DFT results

| Formula | Symmetry | Case | Functional | Remark | Result | experiment |
|---|---|---|---|---|---|---|
| La2NiSiO6 | P4/mmm | - | WC | not the ground state | magnetic moment per atom 0.06 μB per atom | - |
| MnMgSSe | #25 | - | LDA | not the ground state | atomic volume 23.0 Å3/atom | - |
| Y2SSe2 | P-6m2 | - | HSE06@PBE | - | theoretical direct gap E<sub>g</sub>,dir 2.630 eV | - |
| alpha-germanium telluride | - | under biaxial strain of +1.5% in the (0001) plane | rSCAN | - | atomic volume 28.3 Å3/atom | unstrained GeTe (Fm-3m): volume 27.16 Å³/atom (diffraction) |
| PtIrTaW | #25 | - | PBEsol | - | atomic volume 15.3 Å3/atom | - |
| BN | Fmm2 | +1% uniaxial strain along [010] | PBE | - | theoretical band gap E<sub>g</sub> 3.51 eV | unstrained BN (hexagonal, P63/mmc): band gap 6.4 eV (approximate) |
| TiSi (titanium monosilicide) | #65 | uniaxial strain ∥ [100]: -1% | PBE | - | a-axis lattice constant 3.621 Å; b 4.220 Å; c lattice constant 3.817 Å; density ρ 4.325 g/cc; mean nearest-neighbor separation 2.631 Å; smallest first-neighbour distance of titanium 2.631 Å | unstrained TiSi (Pnma): density 4.21 g/cm³ (X-ray) |
| W2S3Se | - | sheet | AM05 | doubtful | electron affinity (EA) 3.59 eV | - |
| ordered Ga<sub>0.25</sub>In<sub>0.75</sub>Sb | #38 | uniaxial strain ∥ [010]: +2.4% | PBEsol | - | atomic volume 33.5 Å3/atom | - |
| SnPd | #221 | - | PBE | doubtful: it includes the strain energy of another functional's geometry | total energy with respect to the Pnma structure 168.6 meV per atom | - |
| B1 cadmium oxide | - | - | LDA | - | atomic volume 12.5 Å3/atom | volume 12.94 Å³/atom (diffraction) |
| Ba2LaNbO6 | C2/m | - | PBEsol | - | a-axis lattice constant 10.43 Å; b 6.040 Å; c lattice constant 6.132 Å; density ρ 6.325 g/cc; mean nearest-neighbor separation 2.168 Å; angle β between the conventional lattice vectors a and c 125.0 deg | - |